Benchmark for LaCr2Si2C (P4/mmm)

Lattice constant a: calculated: PBEsol 3.967 Å; r2SCAN 4.001 Å | expt.: 4.063 Å (polycrystal, powder XRD)
Lattice constant c: calculated: r2SCAN 5.433 Å; PBEsol 5.383 Å | expt.: 5.43 Å (polycrystal, powder XRD)